First-principles data

HSE06 gives Y$_2$ZnMnO$_6$ in No. 12 (ferromagnetically ordered) a largest local magnetic moment (spin contribution) of 2.926 μB.
rSCAN gives Sr$_2$CuN$_2$O$_8$ in No. 12 a largest local magnetic moment (spin contribution) of 0.606 μB.
PBEsol predicts that VCu3 in Pm-3m has a largest local magnetic moment (spin contribution) of 2.068 μB.
AM05 gives CsK$_2$MnSe$_4$ in No. 121 (↑↑↓ spin order) a largest local magnetic moment (spin contribution) of 1.837 μB and an E − E(FM start) of -3.597 meV per Mn atom.
HSE06 gives KUF$_6$ in No. 148 a largest local magnetic moment (spin contribution) of 1.074 μB.
HSE06 predicts that BaV$_3$O$_8$ in No. 12 ((001) in-plane biaxial strain of -1%) has a largest local magnetic moment (spin contribution) of 0.934 μB.
HSE06+D3(BJ) gives ordered VPtS$_3$Te$_{0.5}$Se$_{0.5}$ in No. 1 a largest local magnetic moment (spin contribution) of 1.197 μB.
PBEsol+SOC predicts that Ba$_2$GaFe$_3$O$_8$ in No. 143 (remark: not the ground state) has a largest local magnetic moment (spin contribution) of 3.911 μB and a max. abs. orbital moment on a single atom of 0.019 μB.
HSE06 gives FeSbO$_4$ in No. 88 (6 GPa) a largest local magnetic moment (spin contribution) of 4.102 μB.
HSEsol gives RbCuAlF$_6$ in No. 149 a largest local magnetic moment (spin contribution) of 0.778 μB.
r2SCAN predicts that SrCuCrS$_3$ in No. 63 (↑↑↓ spin order) has a largest local magnetic moment (spin contribution) of 2.815 μB and an energy relative to the ferromagnetically initialized state of 16.19 meV per Cr atom.
LC-ωPBE predicts that wolframite-type MnMoO$_4$ in No. 13 ((001) in-plane biaxial strain of -1.5%) has a largest local magnetic moment (spin contribution) of 4.527 μB.
MS0 gives BaSrCrSnO$_6$ in No. 216 ((001) in-plane biaxial strain of -1.5%) a largest local magnetic moment (spin contribution) of 1.875 μB.
mBJ predicts that LiLa2FeO6 in R-3 (+0.75% uniaxial strain along [0001]) (remark: not the ground state) has a largest local magnetic moment (spin contribution) of 2.407 μB.
LDA gives ScFeO$_3$ in No. 99 a largest local magnetic moment (spin contribution) of 3.691 μB. Experimentally, ScFeO3 (R3c) has an ordered moment of 3.71 μB (for Fe, 5 K, neutron powder diffraction).
PBEsol predicts that TaMnRhPt in Pmmm (spins up-up-down) has a largest local magnetic moment (spin contribution) of 2.262 μB, a D(E) averaged from about 0.4 eV below to about 0.4 eV above E$_F$ of 0.712 states/eV per atom and a spin polarization near E$_F$ of -5.87 %.
SOGGA predicts that BaCaCo2O8 in C2 (on the lattice of BaCaIr2O8) has a largest local magnetic moment (spin contribution) of 1.217 μB.
TASK gives CoFCl in No. 11 (parallel spins) a largest local magnetic moment (spin contribution) of 2.680 μB.
r2SCAN gives V2AgO6 in P-1 (at 6 GPa) a largest local magnetic moment (spin contribution) of 0.068 μB.
PBEsol+SOC gives Y3CoZn2 in P4/mmm a largest local magnetic moment (spin contribution) of 0.730 μB and a max. abs. orbital moment on a single atom of 0.054 μB.
PBEsol gives C$_4$H$_{14}$Cl$_2$CoN$_2$O$_6$ in No. 14 a largest local magnetic moment (spin contribution) of 2.531 μB.
r2SCAN predicts that Na$_2$Li$_2$MoO$_4$ in No. 12 (remark: doubtful: differences from other cells or methods may come from unequal k-meshes, smearings or other settings) has a largest local magnetic moment (spin contribution) of 1.274 μB.
PBEsol+U predicts that M-GdNbO$_4$ ((001) in-plane biaxial strain of +3%) has a largest local magnetic moment (spin contribution) of 6.849 μB.
AK13 gives Ba2UNiO6 in Fm-3m a largest local magnetic moment (spin contribution) of 1.599 μB.
r2SCAN gives CsRb$_2$MnO$_4$ in No. 121 a largest local magnetic moment (spin contribution) of 1.565 μB.
HISS predicts that NiPtF$_6$ in No. 148 has a largest local magnetic moment (spin contribution) of 1.806 μB.
r2SCANh predicts that RbGdS2 in P63/mmc has a largest local magnetic moment (spin contribution) of 6.798 μB.
SCAN+rVV10 gives VHfTaO6 in P42nm a largest local magnetic moment (spin contribution) of 1.819 μB.
HSE06 gives BeMn4Se3Te2 in Imm2 (remark: not the ground state) a largest local magnetic moment (spin contribution) of 4.553 μB.
HSE06 gives SrFeAlSe$_4$ in No. 125 (1 GPa) a largest local magnetic moment (spin contribution) of 3.844 μB.
PBEsol predicts that NaSr2Fe2N3 in Cc (on the lattice of NaBa2Fe2N3) has a largest local magnetic moment (spin contribution) of 2.066 μB.
optPBE-vdW gives CsK$_2$Cr$_3$Te$_6$ in No. 12 (ferromagnetic (100) planes stacked antiferromagnetically) a largest local magnetic moment (spin contribution) of 3.015 μB.